Simulation summary

We ran MACE-MPA-0 (machine-learned potential) on CoPt<sub>3</sub>Si<sub>8</sub> (Cmmm) (uniaxially strained by -1.5% along [001]) and found that its volume per atom is 15 Å^3/atom.

We ran DFT-PBE on Ti<sub>2</sub>AgCu<sub>3</sub>Al<sub>2</sub> (Pm) (ε<sub>biax</sub> = -4.5% in the (010) plane, all other strains zero) and found that its total magnetic moment per atom is 0.0 μB/atom.

We ran DFT-PBE on ZrRuCo<sub>2</sub>Si<sub>4</sub> (Pm) (pressure: 8 GPa) and found that its electronic DOS in a window of about ±0.2 eV centered on the Fermi energy is 0.478 states/eV per atom.

We ran optB88-vdW on CsAlSeTe (Fmmm) and found that its m<sub>h</sub>* (harmonic average over directions) is 0.579 mₑ.

We ran DFT-PBEsol on anatase TiO<sub>2</sub> (I4<sub>1</sub>/amd) (uniaxially strained by -1% along [110]) and found that its wavenumber of the lowest-lying optical phonon at the Brillouin zone centre (negative if imaginary) is 142.4 1/cm.

We ran DFT-PBE on D022 VAl<sub>3</sub> (remark: doubtful) and found that its electronic DOS in a window of about ±0.2 eV centered on the Fermi energy is 0.206 states/eV per atom.

When CePbAl<sub>2</sub>O<sub>6</sub> (R32) (biaxially strained by -1.2% in the (0001) plane) is calculated with hybrid DFT (HSE06), the theoretical band gap is 1.2 eV.

When BaCa<sub>2</sub>Ti<sub>3</sub>O<sub>9</sub> (Cmmm) (biaxially strained by +1% in the (100) plane) is calculated with rigid-ion Morse (force field), the volume per atom is 12 Å^3/atom.

We ran DFT-PBEsol on Zn2SeTe (Pm) (-0.75% biaxial strain in the (001) plane) and found that its m<sub>h</sub>* (harmonic average over directions) is 0.198 mₑ, its strain energy per atom is 1.267 meV/atom and its mean in-plane stress (negative in compression) is -0.888 GPa.

When Cr3Si (Pm-3n) is calculated with MACE-MPA-0 (machine-learned potential), the volume per atom is 11 Å^3/atom. Measurements on it find a volume of 11.81 Å³/atom (diffraction).

We ran optB88-vdW on a two-dimensional (2D) nanosheet of ordered W<sub>0.5</sub>Mo<sub>0.5</sub>TeS (ε<sub>biax</sub> = +4.8% in plane) and found that its vacuum work function is 4.9 eV.

When K2TeCl3Br3 (R3m) is calculated with PET-OMAD-S+D3(BJ) (machine-learned potential), the formation enthalpy is -1.3 eV atom⁻¹.